First-principles data

Formula  Symmetry  Case  Functional  Remark  Result  measured
IMnNaO6  P312, No. 149  -  r²SCAN+U  the magnetic order is undecided  total magnetic moment per atom 0.33 Bohr magnetons per atom  -
LaNaO2  I41/amd, No. 141  -  r2SCAN meta-GGA  -  E_f -2.89 eV per atom  -
CaN2Ta  R-3m, No. 166  -  r²SCAN+DMFT at 600 K  -  smaller of the magnetic-ion shares of the valence and conduction band edge states in DMFT, taken as 0 when no gap exists or a wide band sets it 0.00 %  -
CTaV  P3m1, No. 156  -  r2SCAN meta-GGA  -  density ρ 10.92 g cm⁻³; energy relative to competing phases 58 meV/atom; E_coh 7.32 eV per atom; electronic density of states at the Fermi level N(E_F) 0.30 per eV per atom  -
(10-13) Fe3MnTi2 surface  P63/mmc, No. 194  -  r2SCAN meta-GGA  -  surface energy per unit area 2.39 J/m^2  -
2H-MoS2  P63/mmc, No. 194  -  r²SCAN+rVV10  -  B_0 55 GPa  bulk modulus 53.4 GPa (powder, energy-dispersive synchrotron XRD in a diamond anvil cell)
As2SSe2  C2/m, No. 12  -  rev-vdW-DF2  -  chain–chain binding energy E_bind 386 meV/Å; single-chain energy per unit length above the bulk ground state 386 meV/Å  -
Cr3Mn3Ni16Si7  R3m, No. 160  -  r2SCAN meta-GGA  -  total magnetic moment per atom 0.32 Bohr magnetons per atom  -
As2BaCr2  I4/mmm, No. 139  -  r2SCAN meta-GGA  -  volume per atom 22.6 Å³ per atom  -
ClFeO4W  P4/nmm, No. 129  -  r²SCAN+U+rVV10  -  density ρ 4.92 g cm⁻³; energy relative to competing phases 53 meV/atom  -
As2Cu2Sc  P-3m1, No. 164  -  r2SCAN meta-GGA  -  B_0 103 GPa  -
Ag2O7P2Pb  P-1, No. 2  -  derived from r²SCAN and from the RPA on the volume (on r²SCAN's orbitals)  -  RPA-induced shrinkage 0.0 %  -
Bi4Pd4Zr3  I-42m, No. 121  -  r2SCAN meta-GGA  -  total magnetic moment per atom 0.00 Bohr magnetons per atom  -
half-Heusler YNiBi  F-43m  -  HSE06 hybrid DFT  -  theoretical electronic band gap 0.31 eV  -
(111) half-Heusler NiSbTi surface  -  -  r2SCAN meta-GGA  -  surface energy per unit area 1.17 J/m^2  -
wakefieldite (O4VY)  -  -  r2SCAN meta-GGA  -  E_f -3.29 eV per atom  -
L10 AlMn  -  -  r²SCAN+DMFT at 600 K with a fixed double counting  -  smaller of the magnetic-ion shares of the valence and conduction band edge states in DMFT, taken as 0 when no gap exists or a wide band sets it 0.00 %; DMFT average long-lived local moment per Mn atom 2.35 μB  -
CuFeO6Pr2  P21/c, No. 14  -  r²SCAN+U+rVV10  -  B_0 174 GPa  -
(311) Sc5Se2 surface  C2/c, No. 15  -  r2SCAN meta-GGA  -  work function Φ 3.25 eV  -
211 MAX phase AlCCr2  -  -  r2SCAN meta-GGA  -  E_f -0.13 eV per atom  -
InTe-II  -  no spin  r²SCAN+rVV10  -  volume per atom 29.6 Å³ per atom  InTe (Fm-3m): volume 29.22 Å³/atom (diffraction)
K2NaH2IO6·4H2O  P-1, No. 2  -  r2SCAN meta-GGA  -  B_0 34 GPa  -
LaSiAs3  Pna21  -  r2SCAN meta-GGA  -  E_f -0.80 eV per atom  -
N6Ta3Zr  P21/m, No. 11  double counting: following, bands: r2scan, kelvin: 600  r²SCAN+DMFT at 600 K, paramagnetic  -  theoretical paramagnetic-phase band gap from dynamical mean-field theory 0.0 eV; DFT+DMFT mass enhancement factor 1.03; Sommerfeld coefficient γ per formula unit from DMFT 3.0 mJ/(mol K²); DMFT persistent local moment 0.06 μB; DMFT instantaneous local magnetic moment 1.452 μB  -
thortveitite-type Ge2O7Sc2  C2/m, No. 12  -  G0W0 from r²SCAN (with r²SCAN's spin-orbit coupling added)  -  theoretical E_g^dir (G0W0+SOC) 7.11 eV; theoretical E_g,dir − E_g (G0W0+SOC) 0.00 eV  -
GeMoO2  R-3m, No. 166  -  r2SCAN meta-GGA  -  B_0 150 GPa  -
AlLa3S6  Cmc21, No. 36  -  HSE06 hybrid DFT  -  theoretical min. direct gap 3.09 eV; theoretical band gap including spin-orbit coupling 3.08 eV  -
(121) MnPd4 surface  I4/m, No. 87  -  r2SCAN meta-GGA  -  work function Φ 4.92 eV  -
Al2S6Zn3  R3, No. 146  -  HSE06 hybrid DFT  -  theoretical electronic band gap 3.77 eV  -
Ca5Cu6O12  P2/c, No. 13  double counting: fixed, bands: pbesol, kelvin: 600  PBEsol+DMFT at 600 K with a fixed double counting, paramagnetic  -  theoretical paramagnetic-phase band gap from dynamical mean-field theory 0.0 eV; largest long-time local moment (z component, paramagnetic DMFT) 0.75 μB; largest equal-time local moment ⟨m_z²⟩^(1/2) from dynamical mean-field theory (DMFT) 0.894 μB  -
Co3In2O8  C2/m, No. 12  -  r2SCAN meta-GGA  the magnetic order is undecided  maximum local magnetic moment 0.32 μB; magnetisation μ_0M 0.09 T; magnitude of the spin polarization at the Fermi level 100 %; energetic preference for ferromagnetism over the lowest-lying alternative ordering 3 meV per magnetic atom  -
FeZn  P4/mmm  -  r2SCAN meta-GGA  -  volume per atom 12.5 Å³ per atom  -